{"formula": "spinel CuZr₂S₄", "xc": "r²SCAN", "formation enthalpy [eV atom⁻¹]": -1.55}
{"formula": "Ca₂NdMg₄Ge₄", "sg": "Immm", "xc": "PBEsol", "formation enthalpy [eV atom⁻¹]": -0.56}
{"formula": "Sc₂CI₂", "sg": "R-3m", "xc": "r2SCAN+rVV10", "formation enthalpy [eV atom⁻¹]": -1.10}
{"formula": "sinhalite (MgAlBO₄)", "xc": "r²SCAN", "formation enthalpy [eV atom⁻¹]": -3.03}
{"formula": "barium monosilicide (BaSi)", "sg": "Cmcm", "xc": "r2SCAN+rVV10", "formation enthalpy [eV atom⁻¹]": -0.56, "lab value": "formation enthalpy = -100 kJ/mol (give or take 0.03, by Knudsen effusion)"}
{"formula": "antiperovskite La₃SnC", "xc": "r²SCAN", "formation enthalpy [eV atom⁻¹]": -0.62}
{"formula": "RbBiO₂", "sg": "C2/c", "xc": "r²SCAN", "formation enthalpy [eV atom⁻¹]": -1.46}
{"formula": "UWO₆", "sg": "R-3", "xc": "r2SCAN+D4", "formation enthalpy [eV atom⁻¹]": -2.73}